Simulation summary

BLYP run on Pd2AlSn (P21/c), -2.4% uniaxial strain along [001], other dimensions held (remark: doubtful) finished: D(E) averaged from about 0.4 eV below to about 0.4 eV above EF = 0.277 states/eV per atom
DFT (r2SCAN) run on TiWMn₄ (P3̄m1, no. 164) finished: C33 = 438.6 GPa, C44 = 80.24 GPa, VRH Poisson's ratio = 0.361, polycrystalline longitudinal sound velocity = 6.201 km s⁻¹, transverse elastic wave velocity in the polycrystal = 2.895 km s⁻¹, Debye temperature from elastic wave velocities = 421.1 K
DFT (PBEsol) run on Ta (Fd-3m) finished: bulk modulus B0 = 209 GPa; vs measured: Ta (Im-3m): bulk modulus 200 GPa
GFN1-xTB (tight binding) run on WSi₇C₈ (P3m1, no. 156) finished: volume = 11.6 A^3/atom